Simulation summary

| compound | method | remark | result | expt. |
|---|---|---|---|---|
| Ti3SiC2 MAX phase | HSE06 hybrid DFT | - | incompressibility 205 GPa | bulk modulus = 206 GPa (MAX phase) |
| ZnAl2O4 spinel | LAK | without LO-TO splitting | highest-frequency Γ mode without LO–TO splitting 788 cm-1 | highest zone-centre phonon = 758 cm⁻¹ (single crystal, Raman) |